Computed values

r2SCAN predicts that MgCaTe₂O₈ in P3̄m1, no. 164 has a m_e* of 0.44 mₑ.
LDA predicts that Ni₂AgSn₄ intermetallic in C2/m, no. 12 has a DOS near E_F (about ±0.4 eV) of 0.383 states/eV per atom.
PBEsol gives the (101̄0) face of SrPdIn intermetallic in P6̄2m, no. 189 (6.5 Å film) (remark: doubtful) a DOS near E_F (about ±0.2 eV) of 0.431 states/eV per atom.
v2-sregTM gives the (100) surface of TaRuCo2 in I4/mmm (3.7 Å film) a DOS near E_F (about ±0.2 eV) of 1.015 states/eV per atom, a spin polarization near E_F of -33.36 % and a maximum site-projected spin moment of 1.227 Bohr magnetons.
r2SCAN gives the (110) face of Ir₃CuAl₄ intermetallic in P4/mmm, no. 123 (6.3 Å film) a specific surface energy of 1.95 J/m2.
PET-OMAD-S (machine-learned potential) predicts that gold replacing silver (AuAg) in CaAg₂Zn₂ intermetallic in I4/mmm, no. 139 (1 in 10) has a ΔE_sub of -0.59 eV.
rev-vdW-DF2 gives a neutral silver-site vacancy (VAg) (14-fold site) in SrAg₈Ga₄ intermetallic in C2/m, no. 12 (26-atom cell) a DOS near E_F (about ±0.4 eV) of 0.320 states/eV per atom.
HSE06 gives Fe₄Al₃ intermetallic in I4/mmm, no. 139 a DOS near E_F (about ±0.2 eV) of 0.300 states/eV per atom, a spin polarization near E_F of -15.07 % and a maximum site-projected spin moment of 2.944 Bohr magnetons.
PBEsol gives indium hafnium tin oxide (In₄Hf₂SnO₁₂) in P1, no. 1 a calculated band-gap energy of 2.11 eV.
PBEsol predicts that the (100) face of hafnium vanadium nitride (Hf₄VN₄) in I4/m, no. 87 (3.4 Å film) has a net magnetic moment μ of 0.29 μB per atom.
HSE06 predicts that the (010) CdCs₂AsH surface in P2₁/m, no. 11 (4.5 Å film) has a height difference between the highest and lowest nuclei in the film of 6.323 angstrom and a shortest interatomic distance of 1.738 angstrom.
optPBE-vdW predicts that the (110) face of Nb₂MoCo intermetallic in Fm3̄m, no. 225 (6.6 Å film) (remark: doubtful: it includes the strain energy of another functional's geometry) has a specific surface energy of 2.42 J/m2.
GFN1-xTB (tight binding) predicts that titanium vanadium molybdenum carbide (Ti₃VMoC₅) in Cm, no. 8 has a Debye temperature derived from elastic moduli of 727.6 K.
r2SCAN predicts that Zr₄NiAg intermetallic in P4/mcc, no. 124 has a DOS near E_F (about ±0.4 eV) of 1.180 states/eV per atom.
GAM predicts that barium strontium silicide (BaSr₃Si₆) in Amm2, no. 38 has a DOS near E_F (about ±0.4 eV) of 0.481 states/eV per atom.
r²SCAN+D3(BJ)-ATM predicts that magnesium palladium copper oxide (MgPdCuO₄) in Imma, no. 74 has a maximum site-projected spin moment of 0.676 Bohr magnetons.
HSE06 gives the (112̄0) face of hafnium platinum nickel silicide (Hf₂PtNiSi₂) in R3m, no. 160 (4.2 Å film) an ionization potential (IP) of 3.96 eV.
optPBE-vdW gives lead replacing germanium (PbGe) (site 3 of 3) in yttrium platinum aluminum germanide (Y₂Pt₃AlGe₄) in P4̄m2, no. 115 (1 in 16) a DOS near E_F (about ±0.4 eV) of 0.310 states/eV per atom.
PBEsol+D4+SOC gives the (100) face of cesium strontium chloride (CsSrCl₃) in P4/mbm, no. 127 (15.5 Å film) an electron affinity χ of 2.06 eV.
r2SCAN predicts that a neutral yttrium-site vacancy (VY) (20-fold site) in YRh₂Pt intermetallic in C2/m, no. 12 (36-atom cell) has an average outward displacement of the defect's nearest neighbors of -0.025 angstrom and a maximum change in position of a host atom of 0.182 angstrom.
PBEsol gives a neutral tantalum-site vacancy (VTa) in Ta₂Fe₃Sn intermetallic in P6₃/mmc, no. 194 (36-atom cell) a DOS near E_F (about ±0.4 eV) of 0.948 states/eV per atom, a spin polarization near E_F of -0.42 %, a total spin moment per cell of 25.93 Bohr magnetons and a maximum site-projected spin moment of 1.596 Bohr magnetons.
r2SCAN gives a neutral copper-site vacancy (VCu) in CaCu₂Ga₃ intermetallic in P6/mmm, no. 191 (36-atom cell) a DOS near E_F (about ±0.4 eV) of 0.268 states/eV per atom.
SG4 predicts that Zn2STe in I-42d has a volume per atom of 23.2 Å3/atom.
PET-OMat-S (machine-learned potential) predicts that FeCo intermetallic in Pmma, no. 51 has a volume per atom of 10.1 Å3/atom. In the lab, FeCo (Pm-3m) shows a volume of 11.66 Å³/atom (diffraction).